Computed values

At the GFN1-xTB (tight binding) level, ordered In0.5Ga0.5N (P-4m2, #115) (biaxially strained by -1% in the (110) plane) shows a volume of 15 Å³/atom.
At the DFT (PBEsol) level, RuNiSi2 (P4/mmm) shows a volume of 12 Å³/atom.
According to r2SCAN meta-GGA, AgSn3 (P-3m1, #164) has a volume of 25 Å³/atom.
At the PET-OMAD-S (machine-learned potential) level, HfPd2Si2 (I4/mmm, #139) shows a volume of 15 Å³/atom.
At the DFT (PBEsol) level, TiGe (P63/mmc, #194) shows a volume of 21 Å³/atom.
According to DFT (PBE), hexagonal ReB2 (P63/mmc) has a volume of 9 Å³/atom. Experiment gives it a volume of 9.08 Å³/atom (diffraction).
At the DFT-LDA level, TiPdGe (F-43m) (at 10 GPa) shows a volume of 16 Å³/atom. Measurements on TiPdGe (P-62m) at ambient pressure find a volume of 15.52 Å³/atom (293 K, diffraction).
At the DFT (PBEsol) level, SnPb3O8 (Immm, #71) shows a volume of 14 Å³/atom.